Computed values

Calculations on orthorhombic CGe2Si3 (space group Imm2) (+2% uniaxial strain along [010]) with PBE yield a density of states within about 0.2 eV of the Fermi level of 0.085 states/eV per atom, an energy relative to the unstrained cell of 3.947 meV/atom and a uniaxial stress, positive in tension of 3.668 GPa.
With PET-OMAD-S (machine-learned potential), we obtain for tetragonal MoTa3 (space group P4/mmm) (remark: without LO-TO splitting) a top optical phonon of 205 cm-1.
With RPBE, we obtain for trigonal Al2GaSiSr (space group P-3m1) (-2% uniaxial strain along [1-100]) a density of states within about 0.2 eV of the Fermi level of 0.282 states/eV per atom.
Calculations on monoclinic ordered Cs0.2K0.8 (space group C2/m) with PBE yield an energy of formation of 0.01 eV/atom.
Calculations on cubic O6PbSrZr2 (space group Fm-3m) with MACE-MPA-0 (machine-learned potential) yield an energy of formation of -2.95 eV/atom.
Calculations on a sheet of Ga2Te3 (on the lattice of In2Te3) with optB88-vdW yield a density of states within about 0.2 eV of the Fermi level of 0.722 states/eV per atom.
With r2SCAN, we obtain for hcp technetium a density of states within about 0.2 eV of the Fermi level of 0.939 states/eV per atom and a mean Fermi velocity of 5.249 10⁵ m/s.
With PBE, we obtain for MgLa2TiO6 (space group R-3) a static permittivity of 78.0. Experimentally, MgLa2TiO6 (complex perovskite, P21/c) has a static permittivity of 27.6 (at microwave frequency).
With LDA, we obtain for tetragonal ordered Sc0.5Al0.5N (space group P4/mmm) (-0.8% biaxial strain in the (110) plane) (remark: without LO-TO splitting) a top optical phonon of 673 cm-1.
Calculations on wurtzite boron nitride (-1.2% biaxial strain in the (0001) plane) with revPBE+D3 yield a lowest optical phonon at the zone centre (negative if imaginary) of 491.2 cm⁻¹.
With PBEsol, we obtain for tetragonal NbO8Zr3 (space group P-4m2) (at 3 GPa) a calculated band gap of 0.00 eV.
Calculations on orthorhombic MoReS2Te2 (space group Imm2) (+1.5% biaxial strain in the (001) plane) with PET-OMAD-S (machine-learned potential) yield a volume of 21.7 Å³/atom.
Calculations on orthorhombic AuIn4 (space group Ccce) (+1% biaxial strain in the (010) plane) with WC yield a density of states within about 0.2 eV of the Fermi level of 0.393 states/eV per atom.
With PET-OMat-S (machine-learned potential), we obtain for monoclinic sodium cobalt silicate (space group C2/m) (remark: without LO-TO splitting) a top optical phonon of 639 cm-1.
With PBE+D3(BJ), we obtain for trigonal AgAuBr2 (space group P3m1) a volume of 26.4 Å³/atom.
Calculations on Pd3Ag3Sn2 (space group Pmm2) (-2.4% biaxial strain in the (100) plane) with rSCAN (remark: doubtful) yield an energy relative to the unstrained cell of 11.08 meV/atom.
Calculations on rhombohedral Au3Co3Sn2 (space group R-3m) with PET-OMat-S (machine-learned potential) (remark: doubtful: it relaxed to a cell whose proportions differ from the given one's by over 8%) yield a volume of 17.7 Å³/atom.
With LDA, we obtain for In3GaP4 (space group P-43m) (on the lattice of In3GaAs4) a calculated smallest direct gap of 0.169 eV. As measured, In0.75Ga0.25P (P63mc) has a band gap of 1.6 eV (nanostructure, 10 K, photoluminescence assigned to band-to-band emission).
With PBEsol, we obtain for monoclinic MnO2S2V (space group Pm) (at 8 GPa) a lattice constant a of 4.969 Å, a lattice constant b of 2.907 Å, a lattice constant c of 4.936 Å, a density of 4.704 g/cm³, a mean distance to the nearest neighbour of 1.953 Å and a shortest distance from O to its first shell of neighbours of 1.763 Å.
Calculations on monoclinic ordered AlP0.5As0.5 (space group Pm) with PBE yield a mean electron mass of 0.32 m_e.
With LDA, we obtain for orthorhombic F4Ni3O2 (space group Pmn21) (remark: not the ground state) a density of states within about 0.4 eV of the Fermi level of 0.725 states/eV per atom, a spin polarisation near the Fermi level of -17.48 % and a largest spin moment on one atom of 0.990 μB.
With PBE, we obtain for trigonal Cr2Ni9Ti7 (space group P-3) a largest spin moment on one atom of 2.260 μB.
Calculations on PrBi2O4I (space group P4/mmm) (+0.5% uniaxial strain along [100]) with SevenNet-l3i5 (machine-learned potential) yield a volume of 19.9 Å³/atom. In experiments on unstrained PrBi2O4I (P4/mmm), the volume is 18.94 Å³/atom (diffraction).
With PBE, we obtain for MnCo7 (space group Cmm2) (+2% uniaxial strain along [100]) a calculated band gap of 0.00 eV.